First-principles data

We ran PET-OMat-S (machine-learned potential) on Ti2Pt2TlSb (I-42d) and found that its elastic constant C44 is 57.65 GPa, its Poisson's ratio (Hill average) is 0.336, its longitudinal speed of sound in a polycrystal is 4.279 km/s, its transverse speed of sound in a polycrystal is 2.124 km/s and its elastic Debye temperature is 259.7 K.
We ran PET-OMat-S+D3(BJ) (machine-learned potential) on tetragonal Ca4AsPO (I4mm) and found that its elastic constant C44 is 41.13 GPa, its Poisson's ratio (Hill average) is 0.212, its longitudinal speed of sound in a polycrystal is 6.326 km/s, its transverse speed of sound in a polycrystal is 3.826 km/s and its elastic Debye temperature is 451.7 K.
We ran PET-OMat-S (machine-learned potential) on tetragonal Zr4PtGa (I422) and found that its elastic constant C44 is 38.22 GPa, its Poisson's ratio (Hill average) is 0.385, its longitudinal speed of sound in a polycrystal is 4.134 km/s, its transverse speed of sound in a polycrystal is 1.788 km/s and its elastic Debye temperature is 219.9 K.
We ran SevenNet-0 (machine-learned potential) on tetragonal Ti3Mn2Pd (P4/mmm) and found that its elastic constant C44 is 75.25 GPa, its Poisson's ratio (Hill average) is 0.332, its longitudinal speed of sound in a polycrystal is 6.154 km/s, its transverse speed of sound in a polycrystal is 3.086 km/s and its elastic Debye temperature is 427.9 K.
We ran PET-OMAD-S (machine-learned potential) on rhombohedral In3Al2NSb4 (R3m) and found that its elastic constant C44 is 16.54 GPa, its Poisson's ratio (Hill average) is 0.361, its longitudinal speed of sound in a polycrystal is 3.631 km/s, its transverse speed of sound in a polycrystal is 1.694 km/s and its elastic Debye temperature is 186.9 K.
We ran MACE-MPA-0 (machine-learned potential) on rhombohedral YPdCu4 (R3m) and found that its elastic constant C44 is 41.84 GPa, its Poisson's ratio (Hill average) is 0.319, its longitudinal speed of sound in a polycrystal is 4.301 km/s, its transverse speed of sound in a polycrystal is 2.219 km/s and its elastic Debye temperature is 296.1 K.
We ran PET-OMat-S (machine-learned potential) on hexagonal Ni3InSn2 (P6/mmm) and found that its elastic constant C44 is 51.39 GPa, its Poisson's ratio (Hill average) is 0.309, its longitudinal speed of sound in a polycrystal is 4.639 km/s, its transverse speed of sound in a polycrystal is 2.440 km/s and its elastic Debye temperature is 312.8 K.
When tetragonal Sr2MgZnN (P4/mmm) is calculated with MACE-MPA-0 (machine-learned potential), the elastic constant C44 is 30.12 GPa, the Poisson's ratio (Hill average) is 0.219, the longitudinal speed of sound in a polycrystal is 4.444 km/s, the transverse speed of sound in a polycrystal is 2.667 km/s and the elastic Debye temperature is 303.6 K.
When tetragonal SrGa3Si (I4mm) is calculated with DFT (PBEsol), the elastic constant C44 is 49.02 GPa, the Drude plasma energy (mean over directions) is 5.186 eV, the Drude plasma energy (in the basal plane) is 6.087 eV, the Drude plasma energy (along c) is 2.566 eV, the resistivity times mean free path, ρλ (mean over directions) is 18.93 10⁻¹⁶ Ω m² and the resistivity times mean free path, ρλ (in the basal plane) is 14.33 10⁻¹⁶ Ω m².
When cubic Co2AlSi (Fm-3m) is calculated with HISS, the elastic constant C44 is 129.0 GPa, the largest spin moment on one atom is 0.970 μB, the Poisson's ratio (Hill average) is 0.264, the longitudinal speed of sound in a polycrystal is 7.418 km/s, the transverse speed of sound in a polycrystal is 4.199 km/s and the elastic Debye temperature is 631.8 K.
We ran r2SCAN meta-GGA on cubic MgCu2In (Fm-3m) and found that its elastic constant C44 is 76.72 GPa and its Poisson's ratio (Hill average) is 0.305.
We ran PET-OMAD-S (machine-learned potential) on tetragonal SrPdSi3 (I4mm) and found that its elastic constant C44 is 55.37 GPa, its Poisson's ratio (Hill average) is 0.294, its longitudinal speed of sound in a polycrystal is 5.373 km/s, its transverse speed of sound in a polycrystal is 2.901 km/s and its elastic Debye temperature is 366.7 K. Experiment gives SrPdSi3 (I4mm) a Debye temperature of 359 K (polycrystal, calorimetric, low-temperature heat capacity).
We ran PET-MAD-S 1.6 (machine-learned potential) on rhombohedral Rb2AuH (R-3m) and found that its elastic constant C44 is 11.05 GPa, its Poisson's ratio (Hill average) is 0.227, its longitudinal speed of sound in a polycrystal is 2.191 km/s, its transverse speed of sound in a polycrystal is 1.303 km/s and its elastic Debye temperature is 133.2 K.
When tetragonal LaPdP (I4_1md) is calculated with PET-OMat-S (machine-learned potential), the elastic constant C44 is 33.15 GPa, the Poisson's ratio (Hill average) is 0.342, the longitudinal speed of sound in a polycrystal is 4.526 km/s, the transverse speed of sound in a polycrystal is 2.221 km/s and the elastic Debye temperature is 267.6 K.
We ran HSE06 hybrid DFT on tetragonal ordered Sn0.3Si0.7 (I-4m2) and found that its elastic constant C44 is 54.50 GPa, its Poisson's ratio (Hill average) is 0.246, its Vickers hardness (empirical estimate) is 7.042 GPa, its longitudinal speed of sound in a polycrystal is 6.008 km/s, its transverse speed of sound in a polycrystal is 3.489 km/s and its elastic Debye temperature is 399.8 K.
When CsRhS2 (R-3m) is calculated with PET-MAD-S 1.6 (machine-learned potential), the elastic constant C44 is 33.13 GPa, the Poisson's ratio (Hill average) is 0.273, the longitudinal speed of sound in a polycrystal is 4.644 km/s, the transverse speed of sound in a polycrystal is 2.595 km/s and the elastic Debye temperature is 304.9 K.
When rhombohedral YTi2 (R-3m) is calculated with MACE-MPA-0 (machine-learned potential), the elastic constant C44 is 21.71 GPa, the Poisson's ratio (Hill average) is 0.334, the longitudinal speed of sound in a polycrystal is 4.529 km/s, the transverse speed of sound in a polycrystal is 2.262 km/s and the elastic Debye temperature is 273.2 K.
When cubic Zr2RuRh (Fm-3m) is calculated with DFT-LDA, the elastic constant C44 is 57.49 GPa, the Poisson's ratio (Hill average) is 0.399, the longitudinal speed of sound in a polycrystal is 5.164 km/s, the transverse speed of sound in a polycrystal is 2.118 km/s and the elastic Debye temperature is 279.5 K.
When rhombohedral V3Nb3Pt2 (R32) is calculated with SevenNet-0 (machine-learned potential), the elastic constant C44 is 38.95 GPa, the Poisson's ratio (Hill average) is 0.416, the longitudinal speed of sound in a polycrystal is 4.803 km/s, the transverse speed of sound in a polycrystal is 1.819 km/s and the elastic Debye temperature is 244.6 K.
When hexagonal SrTl2P2 (P6_3/mmc) is calculated with r2SCAN meta-GGA, the elastic constant C44 is 25.69 GPa, the Poisson's ratio (Hill average) is 0.240, the longitudinal speed of sound in a polycrystal is 3.599 km/s, the transverse speed of sound in a polycrystal is 2.105 km/s and the elastic Debye temperature is 229.1 K.
When tetragonal ScRhAg2 (I4/mmm) is calculated with PET-OMat-S (machine-learned potential), the elastic constant C44 is 61.58 GPa and the Poisson's ratio (Hill average) is 0.323.
We ran SevenNet-l3i5 (machine-learned potential) on rhombohedral In6GaP4As3 (R3m) and found that its elastic constant C44 is 27.59 GPa, its Poisson's ratio (Hill average) is 0.272, its Vickers hardness (empirical estimate) is 4.561 GPa, its longitudinal speed of sound in a polycrystal is 4.450 km/s, its transverse speed of sound in a polycrystal is 2.489 km/s and its elastic Debye temperature is 275.2 K.
We ran MACE-MPA-0 (machine-learned potential) on ZnWF6 (P312) and found that its elastic constant C44 is 26.82 GPa, its Poisson's ratio (Hill average) is 0.308, its longitudinal speed of sound in a polycrystal is 3.587 km/s, its transverse speed of sound in a polycrystal is 1.889 km/s and its elastic Debye temperature is 263.3 K.
When tetragonal KAlSnO4 (I-4) is calculated with SevenNet-0+D3(BJ) (machine-learned potential), the elastic constant C44 is 15.76 GPa, the Poisson's ratio (Hill average) is 0.323, the longitudinal speed of sound in a polycrystal is 4.135 km/s, the transverse speed of sound in a polycrystal is 2.114 km/s and the elastic Debye temperature is 269.4 K.